First-principles data

Cs2Sn2BrCl5 (Cm)
functional: DFT-PBEsol
direction-averaged hole mass m_h (harmonic mean): 0.681 m0

tetragonal indium(II) oxide (I4/mmm)
functional: DFT-PBEsol
bulk modulus B: 92 GPa

trigonal Cu₂MgBaP₂ (P3̄m1)
functional: DFT (LDA)
electronic DOS in a window of about ±0.2 eV centered on the Fermi energy: 0.077 states/eV per atom

TiPtSi (F-43m), at 12 GPa
functional: DSH
theoretical band-gap energy: 1.6 eV

trigonal Sn₂Ti₃S₅Se₅ (P3m1), fixed Hf₃Sn₂S₅Se₅ cell
functional: r2SCAN+rVV10
theoretical direct band gap: 0.210 eV

orthorhombic ordered In₀.₂₅Ga₀.₅Al₀.₂₅Sb (Amm2), biaxial ε_∥ = -2%, (100) plane
functional: MACE-MPA-0 (machine-learned potential)
total energy per atom referenced to zero strain: 7.538 meV atom⁻¹
⟨σ_∥⟩ (tension positive): -1.946 GPa

reidite (zirconium orthosilicate), at 15 GPa
functional: PET-MAD-S 1.6 (machine-learned potential)
V/N: 9 Å³ per atom
measured: ZrSiO4 (I41/a) at ambient pressure: volume = 9.81 Å³/atom (diffraction)

monoclinic Bi₂Ga₂Cs₂O (C2/m)
functional: DFT-PBEsol
V/N: 31 Å³ per atom

trigonal VNb₄TaC₃ (P3m1)
functional: DFT-PBEsol
frequency of the lowest Γ-point optical mode (negative values denote imaginary frequencies): 46.56 cm^-1

orthorhombic Cu₂As (Immm)
functional: DFT (LDA)
ΔH_f: 0.1 eV per atom

monoclinic MoV₂Te₆ (C2/m), uniaxial strain ∥ [010]: -0.75%
functional: DFT (LDA)
remark: doubtful
electronic DOS in a window of about ±0.2 eV centered on the Fermi energy: 0.452 states/eV per atom

C2F4 (P21/c), at 4 GPa
functional: rVV10
frequency of the lowest Γ-point optical mode (negative values denote imaginary frequencies): 82.61 cm^-1

ZrAgGa (P63/mmc)
functional: r2SCAN+rVV10
V/N: 18 Å³ per atom

NbTa2W3 (P2/m)
functional: DFT-r2SCAN
electronic DOS in a window of about ±0.2 eV centered on the Fermi energy: 0.760 states/eV per atom
orientationally averaged unscreened plasma frequency: 7.418 eV
product of resistivity and electron mean free path, averaged over directions: 6.743 10⁻¹⁶ Ω m²

Zr2CO (Pmma)
functional: BEEF-vdW
V/N: 13 Å³ per atom

MgZr3N (Pm-3m), on the lattice of MgTi3N
functional: DFT-HSE06
electronic DOS in a window of about ±0.2 eV centered on the Fermi energy: 0.257 states/eV per atom